DFT results

tetragonal Hf$_{2}$Au in No. 139
functional: r2SCAN+D4
ΔH$_{f}$: -0.45 eV per atom

orthorhombic Ba$_{2}$In$_{2}$Se$_{5}$ in No. 61
functional: BEEF-vdW
mean atomic volume: 32.9 Å³/atom
experiment: volume = 30.57 Å³/atom (diffraction)

orthorhombic antimony sulfide bromide (SbSBr) in No. 62
functional: rev-vdW-DF2
mean atomic volume: 26.8 Å³/atom
experiment: volume = 26.01 Å³/atom (diffraction)

cubic IrSn$_{2}$ in No. 225
functional: HSEsol
mean atomic volume: 20.8 Å³/atom
experiment: volume = 21.22 Å³/atom (diffraction)

TaCl4 in C2/m
functional: revPBE+D3
ΔH$_{f}$: -1.41 eV per atom
experiment: formation enthalpy = -705 kJ/mol (monoclinic, 298 K)

hexagonal Zn$_{2}$Mo$_{3}$O$_{8}$ in No. 186
functional: r2SCAN+rVV10
mean atomic volume: 10.9 Å³/atom
experiment: volume = 10.94 Å³/atom (diffraction)

zircon-type yttrium chromate(V)
functional: r2SCAN+D3
remark: D3 may have made this false
magnetic moment: 0.17 μ_B/atom

cubic Fe$_{2}$CoGa in No. 216
functional: revPBE+D3
magnetic moment: 1.27 μ_B/atom
experiment: Fe2CoGa (L2_1, Fm-3m): saturation moment per atom = 1.27 μB

kosmochlor (NaCrSi$_{2}$O$_{6}$)
functional: DFT-PBE
elastic stiffness constant C$_{33}$: 267 GPa
elastic stiffness constant C$_{44}$: 65.7 GPa
elastic stiffness constant C$_{66}$: 90.3 GPa

chalcopyrite zinc germanium diarsenide, with r2SCAN cell and atomic positions
functional: B3LYP
calculated energy gap: 1.16 eV
experiment: band gap = 1.15 eV (chalcopyrite, at Γ)

dolerophanite (copper(II) oxysulfate)
functional: revPBE+D3
mean atomic volume: 12.1 Å³/atom
experiment: volume = 11.94 Å³/atom (diffraction)

cubic rubidium hexaiodotellurate(IV)
functional: PBE0
mean atomic volume: 45.8 Å³/atom

triclinic KSbSe$_{2}$ in No. 2, geometry: r2SCAN-rVV10
functional: G0W0 and the Wannier-Mott model, for the lowest exciton, which may be dark or indirect
remark: with the binding by the Wannier–Mott model
calculated optical (excitonic) gap: 2.33 eV

orthorhombic bismuth tungsten oxide (Bi$_{2}$WO$_{6}$) in No. 29
functional: revTPSS
mean atomic volume: 13.6 Å³/atom
experiment: volume = 13.53 Å³/atom (296 K, diffraction)

AlB2-type lutetium diboride
functional: r2SCAN+rVV10
mean atomic volume: 11.0 Å³/atom
experiment: volume = 11.26 Å³/atom (diffraction)

half-Heusler DyNiSb
functional: PBE+U
mean atomic volume: 21.6 Å³/atom
experiment: volume = 20.92 Å³/atom (diffraction)